Computed values

crystal, symmetry, case, functional, remark, result, observed
LaLuScAlO6, R3, -, r2SCAN0, -, calculated smallest valence-to-conduction band gap at the same k-point 6.601 eV, -
NaAgO, I4/mmm, -, MACE-MPA-0 (machine-learned potential), -, V/N 18.3 A^3/atom, volume 17.43 Å³/atom (diffraction)
FeCo4Ni, P3m1, biaxially strained by +0.5% in the (0001) plane, EAM (force field), -, energy relative to the unstrained structure 0.577 meV atom⁻¹; average of the two in-plane principal stresses (tension taken as positive) 1.645 GPa, -
Ca2TiSnO6, I4/m, -, rigid-ion Morse (force field), without LO-TO splitting, highest phonon wavenumber at q = 0 (without LO–TO splitting) 889 cm^-1, -